cubic perovskite KZnF$_{3}$, -0.75% uniaxial strain along [001] by HSE06@PBE => calculated smallest direct gap 7.910 eV
Au2InAl3 (Fmm2) by MACE-MPA-0 (machine-learned potential) => lowest optical phonon at the zone centre (negative if imaginary) 19.86 cm⁻¹
orthorhombic Sn$_{2}$CGe (Pmn2$_{1}$, #31) by DFT-PBEsol => density of states within about 0.2 eV of the Fermi level 0.091 states/eV per atom
W2Se3S, sheet by PW91 => hole mass (harmonic mean over directions) 0.447 m_e
trigonal Si$_{2}$CGe (P3m1, #156), -1% biaxial strain in the (0001) plane by DFT-PBEsol => lattice constant a 3.344 Å, lattice constant c 18.19 Å, density 3.982 g/cm³, mean distance to the nearest neighbour 2.051 Å, shortest distance from C to its first shell of neighbours 1.893 Å, longest distance from C to its first shell of neighbours 2.006 Å
rutile MgF2 (P42/mnm), started as Pnnm by TPSS => energy relative to the rutile structure -0.03 meV/atom
trigonal Li$_{2}$MnO$_{2}$ (P-3m1, #164), +1.5% uniaxial strain along [0001] by DFT-PBEsol => volume 9.2 Å³ per atom [expt.: unstrained Li2MnO2 (P-3m1): volume = 9.38 Å³/atom (diffraction)]
rhombohedral YLuO$_{3}$ (R-3c, #167) by SevenNet-l3i5 (machine-learned potential) => energy of formation -3.46 eV per atom
tetragonal CrTiCN (P4/mmm, #123), -1% uniaxial strain along [100] by DFT (r2SCAN) (remark: not the ground state) => net moment 0.70 μB per atom
tetragonal PbSiGe$_{2}$ (P-4m2, #115) by r2SCAN+rVV10 => calculated band gap 0.00 eV
trigonal Sc$_{2}$Ge$_{2}$Te$_{5}$ (P-3m1, #164) by DFT (LDA) => hole mass (harmonic mean over directions) 0.600 m_e
orthorhombic CoWP (Pnma, #62), at 3 GPa by DFT-PBE => longest distance from W to its first shell of neighbours 3.084 Å, change in volume -1.072 %
rhombohedral ScBi$_{2}$FeO$_{6}$ (R3, #146), +0.75% biaxial strain in the (0001) plane by hybrid DFT (HSE06) (remark: not the ground state) => calculated band gap 3.50 eV
triclinic SiGe (P1, #1), at 10 GPa by DFT-PBE => lowest optical phonon at the zone centre (negative if imaginary) 69.46 cm⁻¹
tetragonal W$_{2}$MoGe$_{3}$Si$_{3}$ (I4mm, #107), +2% biaxial strain in the (001) plane by DFT (r2SCAN) => lattice constant a 3.332 Å, lattice constant c 23.84 Å, density 9.609 g/cm³, mean distance to the nearest neighbour 2.599 Å, shortest distance from W to its first shell of neighbours 2.580 Å, longest distance from W to its first shell of neighbours 2.789 Å
cubic Cd$_{4}$Te$_{3}$Se (P-43m, #215), -1% biaxial strain in the (111) plane by SevenNet-l3i5 (machine-learned potential) => volume 34.4 Å³ per atom
rhombohedral In$_{2}$GaAlS$_{6}$ (R3, #146) by DFT-PBE => mean electron mass 0.09 electron masses
orthorhombic Fe$_{3}$PdPt$_{3}$Ni$_{5}$ (Pmmm, #47) by DFT (LDA) => net moment 1.12 μB per atom
cubic BiGaO$_{3}$ (Pm-3m, #221) by DFT (r2SCAN) => shear modulus (Hill average) 107.4 GPa, Young's modulus (Hill average) 273.7 GPa, elastic constant C11 335.5 GPa, elastic constant C12 135.7 GPa, elastic constant C44 112.6 GPa
tetragonal AgCuAl (I4mm, #107) by MS2 => density of states within about 0.2 eV of the Fermi level 0.220 states/eV per atom, mean Fermi velocity 11.13 10⁵ m/s
MoTiSe3Te (P21/m) by rev-vdW-DF2 => density of states within about 0.4 eV of the Fermi level 0.347 states/eV per atom
tetragonal K$_{2}$AgF$_{4}$ (I4/mmm, #139), +1.5% biaxial strain in the (110) plane, other dimensions held by DFT-PBEsol => calculated band gap 0.00 eV
trigonal Ge$_{2}$In$_{2}$O$_{5}$ (P-3m1, #164) by rVV10 => mean electron mass 0.16 electron masses
rhombohedral AgCu$_{3}$Ni$_{2}$Sn$_{2}$ (R3m, #160) by DFT-PBEsol => lattice constant a 4.295 Å, lattice constant c 21.20 Å, density 9.609 g/cm³, mean distance to the nearest neighbour 2.568 Å